First-principles data

## rhombohedral InTlP₂ [R3m]
MACE-MPA-0 (machine-learned potential) results
average volume per atom: 27 Å^3/atom

## tetragonal Ru₂VTa [P4/mmm]
DFT-PBEsol results
average volume per atom: 14 Å^3/atom

## PdPtS2 [P-3m1]
MACE-MPA-0 (machine-learned potential) results
average volume per atom: 17 Å^3/atom

## tetragonal Fe₃Co [P4/mmm]
MEAM (force field) results
average volume per atom: 12 Å^3/atom

## trigonal NbGaS₂Se₂ [P3m1]
PBE+D3(BJ) results
average volume per atom: 20 Å^3/atom

## W2Al [P42/mnm], +1% biaxial strain in the (110) plane
EAM (force field) results
average volume per atom: 17 Å^3/atom

## Zn5S3Se2 [Cm], +1% uniaxial strain along [001]
DFT-r2SCAN results
average volume per atom: 21 Å^3/atom

## Ca2Fe2OS2F2 [I4/mmm]
DFT-PBEsol results
average volume per atom: 14 Å^3/atom

## monoclinic MgGeO₂ [C2/m]
DFT-PBE results
average volume per atom: 13 Å^3/atom

## rhombohedral SnZn₂SiO₆ [R3]
PBE+U results
average volume per atom: 10 Å^3/atom

## ZB indium arsenide, -1.6% biaxial strain in the (001) plane
DFT (LDA) results
average volume per atom: 27 Å^3/atom
experimental value: unstrained InAs (F-43m): volume 27.79 Å³/atom (diffraction)

## hexagonal Sn₃Sb₄ [P6₃/m]
PET-MAD-S 1.6 (machine-learned potential) results
average volume per atom: 39 Å^3/atom

## orthorhombic lanthanum dititanate [Cmc2₁], +3% biaxial strain in the (001) plane
DFT-r2SCAN results
average volume per atom: 13 Å^3/atom
experimental value: unstrained La2Ti2O7 (P21): volume 12.65 Å³/atom (diffraction)

## Li16Sb2N8O [R-3]
DFT-PBE results
average volume per atom: 10 Å^3/atom

## 3C-silicon carbide, +3.6% uniaxial strain along [110]
DFT-r2SCAN results
average volume per atom: 11 Å^3/atom
experimental value: unstrained SiC (F-43m): volume 10.35 Å³/atom (diffraction)

## tetragonal chromium monoboride
DFT-r2SCAN results
average volume per atom: 8 Å^3/atom
experimental value: CrB (Cmcm): volume 8.50 Å³/atom (diffraction)

## rock-salt thallium bromide, +2.4% uniaxial strain along [001]
PET-OMAD-S (machine-learned potential) results
average volume per atom: 36 Å^3/atom
experimental value: unstrained TlBr (Pm-3m): volume 31.52 Å³/atom (diffraction)

## V2AgF8 [P21/c]
PBE+U results
average volume per atom: 16 Å^3/atom

## hexagonal CoSbS₂Te₂ [P6̄m2]
PET-OMat-S (machine-learned potential) results
average volume per atom: 25 Å^3/atom

## tetragonal Li₂AuAsS₄ [P4̄2m]
WC results
average volume per atom: 21 Å^3/atom

## Au9Ag2CuIn3 [P3m1], at 6 GPa
MACE-MPA-0 (machine-learned potential) results
average volume per atom: 20 Å^3/atom

## monoclinic AlGaMn₄B₄ [C2/m], +1.5% biaxial strain in the (010) plane
DFT-PBE results
average volume per atom: 9 Å^3/atom

## monoclinic Ga₂Fe₂BaO₇ [C2/c]
PBE+U results
average volume per atom: 16 Å^3/atom

## rhombohedral ZnMgO₂ [R3̄m], +2.4% biaxial strain in the (0001) plane
optB88-vdW results
average volume per atom: 10 Å^3/atom